[r²SCAN+rVV10] KBaBi in P6_3/mmc, no. 194: G-modulus = 14 GPa, Young's modulus E = 35 GPa
[strained cells' stresses (r²SCAN+rVV10)] BaCu2SnTe2Se2 in P3_121, no. 152, temperature: 600, bands: hse06, carriers: electrons, doping: 19: longitudinal elastic stiffness given to AMSET = 71 GPa
[rev-vdW-DF2] YBi2Te4 in R-3m, no. 166: net spin moment = 0.00 μB per atom
[HSE06, on the structure from r²SCANh] LaCdGaTiO6 in Pc, no. 7: ε∞ (HSE06) = 4.82
[r²SCAN] BaNbO3 in P6_3/mmc, no. 194: formation energy from the elements = -3.08 eV per atom
[r²SCAN] Ge4NbWN8 in Pmma, no. 51: minimum plasma frequency over polarization directions = 0.10 eV, middle principal plasma frequency normalised by the highest = 0.90, α_sol (flat surface) = 76 %, visible light transmittance of a film 200 nm thick = 22 %, plasmonic figure of merit −ε′/ε″ at 555 nm = 0.00, reflectance at 555 nm = 22 %
[r²SCAN] HgF2 in P4_2/mnm, no. 136: V/N = 16.7 A^3/atom [experiment: HgF2 (Fm-3m): volume = 14.17 Å³/atom (diffraction)]
[HSE] CuTa2O6 in P2_1/c, no. 14, temperature: 300: proportion of heat-carrying phonon scattering due to 4-phonon interactions at room temperature (Peierls-Boltzmann equation, HSE06 hybrid functional) = 9.6 %, MFP below which phonons contribute 50% of κ_lat at room temperature (HSE06, BTE) = 16.0 nm
[r²SCAN+D4] GaSbTe in R-3m, no. 166: calculated direct gap Eg^dir = 0.49 eV
[r²SCAN] LiSr6Al6SbO18 in R-3, no. 148: B0 = 65 GPa
[r²SCAN, intrinsic part, bands filled at 300 K] La2PoTe3 in P-4m2, no. 115: spin-Hall conductivity (SHC) at the r²SCAN level = -21 ħ/e S/cm, r²SCAN intrinsic SHC for a spin current polarized along its flow direction = 127 ħ/e S/cm
[r²SCAN] orthorhombic ZnGeN2 in Pna2_1, no. 33, temperature: 300: lattice thermal conductivity along the most conductive direction at room temperature (BTE, r2SCAN) = 66.61 W m-1 K-1, average LTC at room temperature excluding isotope scattering, from r2SCAN Boltzmann transport calculations = 68.65 W m-1 K-1, r2SCAN BTE 4ph share of heat-carrying phonon scattering at room temperature = 3.6 %, Λ at κ_cum/κL = 0.5 (r2SCAN phonon BTE, 300 K) = 468.8 nm, lattice thermal conductivity κa at room temperature from r2SCAN BTE calculations = 60.24 W m-1 K-1, r2SCAN lattice thermal conductivity κL in the b direction at room temperature from the phonon Boltzmann equation = 64.00 W m-1 K-1
[r²SCAN+U] Cu5ZnTi4Ta4O24 in P222, no. 16: formation energy from the elements = -2.52 eV per atom
[r²SCAN+rVV10] SeO2 in P6_3/m, no. 176, window: 120 400 (remark: with a line 93% as strong at 187 cm⁻¹): frequency of the most intense Raman mode in the 120–400 cm⁻¹ range = 255 cm-1
[r²SCAN+rVV10] (10-1) B6O7N5H11 surface in P2_1, no. 4: IP = 6.54 eV
[Boltzmann equation in r²SCAN+U] LuMoO4 in C2/c, no. 15, temperature: 300: mean fractional phonon linewidth ⟨Γ/ω⟩ at room temperature from r²SCAN+U = 2.0 %, coherence fraction κC/κL at room temperature (r2SCAN+U, BTE) = 5.48 %
[r²SCAN] Li3MgGeP3 in Cc: V/N = 18.4 A^3/atom
[r²SCAN] Sr8TiSb in P4/nmm: formation energy from the elements = -0.22 eV per atom
[r²SCAN] Bi2O3 in Ia-3, no. 206: optical permittivity ε_opt = 6.58, lowest optical phonon frequency = -184 cm-1, frequency of the highest optical mode at the Γ point (LO–TO splitting included) = 517 cm-1
[HSE] PtGeS in P2_13, no. 198: calculated direct gap Eg^dir = 1.94 eV
[r²SCAN+rVV10] LiAsSe2 in P2_1/c, no. 14: formation energy from the elements = -0.63 eV per atom
[r²SCAN] BaHf(BO3)2 in R-3, no. 148: V/N = 13.0 A^3/atom [experiment: BaHf(BO3)2 (R3c): volume = 13.00 Å³/atom (295 K, diffraction)]
[G0W0 from r²SCAN] rutile GeO2 in P42/mnm: G0W0 Fermi surface complexity factor for holes = 1.0, G₀W₀ quasiparticle hole mass in the direction of smallest mass = 1.27 m₀, G0W0 hole effective mass along the heaviest direction = 1.93 m₀, assured hole Fermi-surface complexity factor Nv*K* at the G₀W₀ level = 1.0, assured valence-band density of states effective mass in the G0W0 approximation = 1.44 m₀
[Boltzmann equation in r²SCAN+rVV10, with Cs's mass set to 204.4] Cs2MgSnTe4 in I-42m, no. 121, temperature: 300, mass of: Cs, mass: 204.4: off-diagonal share of the phonon thermal conductivity at room temperature from r2SCAN Boltzmann transport with one atomic species assigned a different mass = 5.12 %, relative weight of four-phonon processes in the scattering of heat-conducting phonons at room temperature after changing the mass of one atomic species (r2SCAN Boltzmann transport) = 10.4 %, mean free path above which phonons carry half of the heat at room temperature (Boltzmann transport equation, r²SCAN, altered mass for one element) = 13.9 nm, κL along a at room temperature (BTE, r2SCAN, one element's mass modified) = 0.72 W m-1 K-1, b-axis lattice thermal conductivity at room temperature (BTE, r2SCAN) with the atomic mass of one element changed = 0.72 W m-1 K-1, κph ∥ c (300 K, phonon BTE, DFT-r2SCAN, modified mass for one element) = 1.45 W m-1 K-1
[r²SCAN, at 300 K with vibrations] β-MnS in F-43m: r2SCAN volume at room temperature including vibrational effects = 21.36 A^3/atom [experiment: volume = 21.95 Å³/atom (diffraction)]
[r²SCAN] V3AlB8 in P-6m2, no. 187: G-modulus = 153 GPa, Young's modulus E = 373 GPa
[r²SCAN] Tl3BiO3 in R3, no. 146: formation energy from the elements = -0.81 eV per atom
[r²SCAN+rVV10] Ba5Sn6O15 in P-3m1, no. 164: net spin moment = 0.00 μB per atom
[a learned potential, quasi-harmonic to first order, on a structure that the potential relaxed and DFT didn't] YReCo in Imma, no. 74: thermal expansion coefficient along the c axis at room temperature from a machine-learned potential = 5.7 ppm/°C
[r²SCAN+rVV10] (210) Ta5As4 surface in I4/m, no. 87: surface energy = 1.63 J/m^2
[Boltzmann equation in the hybrid HSE06] SnAs2 in Pnma, no. 62, temperature: 300 (remark: k-mesh untested): average κL at room temperature (HSE06, BTE) = 7.44 W m-1 K-1, LTC in the most thermally resistive direction at room temperature from the phonon Boltzmann equation at the HSE06 level = 2.26 W m-1 K-1, anisotropy factor κ_lat(max)/κ_lat(min) at room temperature from the BTE with the HSE06 hybrid functional = 7.35
[r²SCAN] CoNi4Zn2Si8 in I4/m, no. 87: G-modulus = 55 GPa, Young's modulus E = 149 GPa